Simulation summary

Task: estimate the r²SCAN+rVV10 result for the rubidium oxide Rb$_2$O$_2$ (space group Immm).
Answer: volumetric mass density 3.92 g/cm³, energy above the convex hull of competing phases -105 meV atom⁻¹ and cohesive energy E$_c$ 3.02 eV atom⁻¹
Experimentally, it has a density of 3.802 g/cm³ (X-ray density).

Task: estimate the DFT-HSE06 result for IrTe$_2$I (space group Pca2$_1$).
Answer: calculated direct gap E$_g$^dir 1.49 eV

Q: What does DFT-r2SCAN give for the iron gallium arsenide Fe$_6$Ga$_3$As (space group P-6m2)?
A: The calculated E$_{gap}$ is 0.00 eV.

Task: estimate the DFT-r2SCAN result for LaMgAl intermetallic (space group Pnma) (without spin polarization).
Answer: V/N 26.8 A^3/atom

Task: estimate the rev-vdW-DF2 result for the potassium thallium gold oxide KTl$_2$AuO$_2$ (space group Pnnm).
Answer: magnetic moment per atom 0.00 Bohr magnetons per atom

Q: What does DFT (LDA) give for Fe3Al2Ge3 (space group P-1)?
A: The volumetric mass density is 7.24 g/cm³ and the N(E$_F$) is 0.05 per eV per atom.

Task: estimate the DFT-r2SCAN result for the strontium platinum tin antimonide SrPtSn$_2$Sb (space group I4mm).
Answer: volumetric mass density 7.99 g/cm³, energy above the convex hull of competing phases 64 meV atom⁻¹, cohesive energy E$_c$ 3.98 eV atom⁻¹ and N(E$_F$) 0.19 per eV per atom

Q: What does r²SCAN+U give for the manganese hafnium oxide MnHfO$_3$ (space group R-3)?
A: The volumetric mass density is 7.65 g/cm³ and the energy above the convex hull of competing phases is 31 meV atom⁻¹.

Q: What does DFT-PBE give for the potassium iron oxide KFeO$_2$ (space group I-42d)?
A: The calculated direct gap E$_g$^dir is 1.69 eV.

Q: What does DFT-PBE give for the titanium platinum boride Ti$_3$PtB$_4$ (space group P-6m2) (without spin polarization)?
A: The V/N is 10.5 A^3/atom.

Task: estimate the DFT-r2SCAN result for CuMnFeTe3 (space group Cc).
Answer: calculated direct gap E$_g$^dir 0.50 eV

Task: estimate the DFT-r2SCAN result for La2AuRuO6 (space group Pnnm).
Answer: volumetric mass density 7.35 g/cm³, energy above the convex hull of competing phases 137 meV atom⁻¹ and cohesive energy E$_c$ 5.68 eV atom⁻¹

Q: What does DFT-r2SCAN give for KCo2ScS4 (space group P-3m1)?
A: The stabilisation energy of the lowest-energy order found (collinear or non-collinear) with respect to the candidate's own magnetic order is 1.6 meV per magnetic atom, the non-collinear energy gain ΔE at fixed cell and atomic positions is 1.0 meV per magnetic atom, the noncollinear (NCL) energy gain ΔE vs. the lowest collinear (CL) state is 0.0 meV per magnetic atom, the noncoplanar energy gain ΔE vs. the lowest collinear or coplanar spin arrangement is 0.0 meV per magnetic atom, the E$_{FM}$ − E$_{min}$ (minimum over collinear and non-collinear orders) is 88 meV per magnetic atom and the μ₀M (noncollinearity allowed) is 0.00 T.

Task: estimate the DFT-PBE result for La$_3$Au$_3$Bi$_4$ intermetallic (space group I-43d).
Answer: volumetric mass density 10.75 g/cm³, energy above the convex hull of competing phases -67 meV atom⁻¹ and cohesive energy E$_c$ 4.03 eV atom⁻¹

Q: What does RPBE give for NaMnF4 (space group C2/m) (compare: structure)?
A: The V$_0$ (RPBE) is 15.07 A^3/atom, the energy of formation E$_f$ at the RPBE level is -2.557 eV atom⁻¹ and the RPBE max. site moment is 3.17 Bohr magnetons.
When NaMnF4 (P21/c) is measured, the volume is 12.78 Å³/atom (diffraction).

Task: estimate the DFT-r2SCAN result for CaLaNi10 (space group P6/mmm).
Answer: volumetric mass density 7.74 g/cm³, energy above the convex hull of competing phases -3 meV atom⁻¹, cohesive energy E$_c$ 4.54 eV atom⁻¹ and N(E$_F$) 0.76 per eV per atom

Q: What does DFT-r2SCAN give for Sc$_3$Mn$_3$Co$_{10}$Ni$_2$ intermetallic (space group Cm)?
A: The enthalpy of formation is -0.26 eV atom⁻¹.

Task: estimate the DFT-PBE result for TiS2 (space group P21/c).
Answer: volumetric mass density 3.43 g/cm³, energy above the convex hull of competing phases 146 meV atom⁻¹ and cohesive energy E$_c$ 4.96 eV atom⁻¹
Experiment gives TiS2 (P-3m1) a density of 3.22 g/cm³ (293 K) and a cohesive energy of 4.94 eV per atom (heats of formation).

Task: estimate the DFT-PBE result for LuB$_3$O$_6$ (space group P2$_1$).
Answer: enthalpy of formation -2.65 eV atom⁻¹

Q: What does DFT-HSE06 give for the barium nickel fluoride BaNiF$_4$ (space group Cmc2$_1$)?
A: The enthalpy of formation is -3.27 eV atom⁻¹.

Task: estimate the the RPA on formation and cohesion (on PBEsol's orbitals) result for Sc2MgPt2 (space group P4/mbm).
Answer: RPA formation energy -1.02 eV atom⁻¹

Task: estimate the r²SCAN+U result for the calcium iron oxide CaFe$_2$O$_4$ (space group P2$_1$/m).
Answer: volumetric mass density 4.19 g/cm³ and energy above the convex hull of competing phases 45 meV atom⁻¹
When CaFe2O4 (Pnma) is measured, the density is 4.68 g/cm³.

Task: estimate the r²SCAN+U result for the rubidium manganese chloride RbMn$_2$Cl$_5$ (space group P6/mmm).
Answer: enthalpy of formation -1.54 eV atom⁻¹

Q: What does DFT-r2SCAN give for Li2MnNiP2 (space group P4/nmm)?
A: The volumetric mass density is 3.51 g/cm³, the energy above the convex hull of competing phases is 81 meV atom⁻¹, the cohesive energy E$_c$ is 3.63 eV atom⁻¹ and the N(E$_F$) is 0.26 per eV per atom.

Task: estimate the DFT-r2SCAN result for Nb$_2$SCl$_3$ (space group C2/m).
Answer: magnetic moment per atom 0.00 Bohr magnetons per atom

Q: What does PBE against the same mixture give for Ta$_3$C$_2$N (space group P6$_3$/mmc) (compare: mixture)?
A: The PBE energy relative to the mixture of competing phases is 17 meV atom⁻¹.

Task: estimate the DFT-r2SCAN result for the lutetium magnesium manganese carbide Lu$_{10}$MgMn$_{12}$C$_{18}$ (space group I-43m).
Answer: highest magnetic moment on any atom 1.68 Bohr magnetons, net magnetization 0.00 T, absolute spin polarisation at the Fermi level 0.0 % and energy of the lowest non-ferromagnetic order relative to the ferromagnetic state -113 meV per magnetic atom

Q: What does r²SCAN+U give for the cesium thallium chromium fluoride Cs$_2$TlCrF$_6$ (space group Fm-3m) (remark: the magnetic order is undecided)?
A: The highest magnetic moment on any atom is 2.42 Bohr magnetons, the net magnetization is 0.00 T and the energy of the lowest non-ferromagnetic order relative to the ferromagnetic state is 0.0 meV per magnetic atom.

Q: What does r²SCAN+rVV10 give for V$_2$O$_3$(OH)$_2$ (space group C2/m)?
A: The volumetric mass density is 3.62 g/cm³, the energy above the convex hull of competing phases is 50 meV atom⁻¹ and the cohesive energy E$_c$ is 5.29 eV atom⁻¹.

Q: What does r²SCAN+D4 give for PCl$_5$ (space group I4/m)?
A: The volumetric mass density is 2.29 g/cm³ and the energy above the convex hull of competing phases is -76 meV atom⁻¹.
Measurements on PCl5 (tetragonal, P4/n) find a density of 2.12 g/cm³.

Q: What does DFT-r2SCAN give for the lithium uranium oxide Li$_4$UO$_5$ (space group I4/m) (without spin polarization)?
A: The volumetric mass density is 5.78 g/cm³ and the cohesive energy E$_c$ is 5.31 eV atom⁻¹.

Q: What does DFT-r2SCAN give for the barium magnesium iridium hydride BaMg$_2$IrH$_8$ (space group P-3m1)?
A: The V/N is 11.2 A^3/atom.